Computed values

[DFT-r2SCAN] InN (F-43m): atomic volume = 16 Å^3/atom [observed: InN (P63mc): volume = 15.39 Å³/atom (diffraction)]
[DFT-PBE] Si₂CGe (Cm, no. 8), (010) slab, 5.2 Å film: E_vac − E_F = 5.0 eV